compound  space group  system  functional  volume [Å³ per atom]  experiment
tetragonal AuIn3N4Sr4  No. 107  -  DFT (PBEsol)  20  -
C8H6N2S6  P21/c  at 1 GPa  HSE06+D3(BJ)  12  C8H6N2S6 (P21/c) at ambient pressure: volume 13.60 Å³/atom (150 K, diffraction)
orthorhombic BrCl3Sn  No. 31  at 0.5 GPa  rev-vdW-DF2  31  -
rhombohedral Au2GaY4Zn  No. 166  -  r2SCAN+rVV10  23  -